formula & symmetry & case & method & remark & result & lab value \\
\hline
InBP2 & P-6m2 & - & LDA & doubtful & DOS within ~0.2 eV of E$_F$ 0.194 states/eV per atom & - \\
rock-salt ScSb & Fm-3m & - & PBE & - & DOS within ~0.2 eV of E$_F$ 0.183 states/eV per atom; mean carrier speed at the Fermi energy 6.859 10⁵ m/s; direction-averaged Drude plasma frequency 3.061 eV; directionally averaged resistivity–mean free path product 36.89 10⁻¹⁶ Ω m² & - \\
B3AlN2As2 & P3m1 & on the lattice of B3AlN2P2 & LDA & - & DOS within ~0.2 eV of E$_F$ 0.034 states/eV per atom & - \\
tantalum tungsten germanide Ta$_2$WGe$_6$ & C222, No. 21 & -4.5% strain along [100], no Poisson relaxation & rSCAN & - & DOS within ~0.2 eV of E$_F$ 0.272 states/eV per atom & - \\
intermetallic NbMo$_3$ & Cmmm, No. 65 & -2% [010] uniaxial strain & PBEsol & - & DOS within ~0.2 eV of E$_F$ 0.514 states/eV per atom; mean carrier speed at the Fermi energy 7.128 10⁵ m/s; energy relative to the unstrained structure 5.979 meV atom⁻¹; uniaxial tensile stress (negative in compression) -6.022 GPa & - \\
intermetallic HfWGa$_6$ & C2/m, No. 12 & - & WC & - & DOS within ~0.2 eV of E$_F$ 0.368 states/eV per atom & - \\
PVO$_4$ & Cmmm, No. 65 & in the unit cell of PNbO$_4$ & r2SCAN & - & DOS within ~0.2 eV of E$_F$ 0.173 states/eV per atom; spin polarisation in the vicinity of the Fermi level 73.61 %; highest spin magnetic moment among all atomic sites 1.506 Bohr magnetons & PVO4 (Cmcm): ordered moment = 0.8 μB (for V, at 2 K, by neutron diffraction, on a powder) \\
ScSbSeTe2 & R3m & - & LDA (VWN) & doubtful & DOS within ~0.2 eV of E$_F$ 0.022 states/eV per atom & - \\
PtAu & P4/mmm & - & revPBE & - & DOS within ~0.2 eV of E$_F$ 0.825 states/eV per atom; mean carrier speed at the Fermi energy 4.759 10⁵ m/s & - \\
B$_2$NP & P$\bar{3}$m1, No. 164 & - & LDA (VWN) & - & DOS within ~0.2 eV of E$_F$ 0.289 states/eV per atom; mean carrier speed at the Fermi energy 9.713 10⁵ m/s & - \\
intermetallic AgIn & P$\bar{3}$m1, No. 164 & (0001) in-plane biaxial strain of +3%, no out-of-plane cell relaxation & r2SCAN & doubtful: the k-mesh, or the interpolation on it, may be too coarse & DOS within ~0.2 eV of E$_F$ 0.368 states/eV per atom; mean carrier speed at the Fermi energy 9.579 10⁵ m/s & - \\
body-centered cubic Nb & - & - & PBEsol & - & DOS within ~0.2 eV of E$_F$ 1.530 states/eV per atom; mean carrier speed at the Fermi energy 5.558 10⁵ m/s & - \\
Pt$_3$NiGe$_2$Si$_2$ & Pm, No. 6 & - & PBE & - & DOS within ~0.2 eV of E$_F$ 0.299 states/eV per atom & - \\
NaTl-type LiZn & - & - & PBEsol & - & DOS within ~0.2 eV of E$_F$ 0.301 states/eV per atom; mean carrier speed at the Fermi energy 10.20 10⁵ m/s & - \\
zirconium hafnium titanium silicide ZrHf$_2$TiSi$_4$ & Pmm2, No. 25 & in the unit cell of ZrNb$_2$TiSi$_4$ & r2SCAN & doubtful: the k-mesh, or the interpolation on it, may be too coarse & DOS within ~0.2 eV of E$_F$ 0.389 states/eV per atom & - \\
TaTiSi4 & Amm2 & - & MS2 & - & DOS within ~0.2 eV of E$_F$ 0.415 states/eV per atom & - \\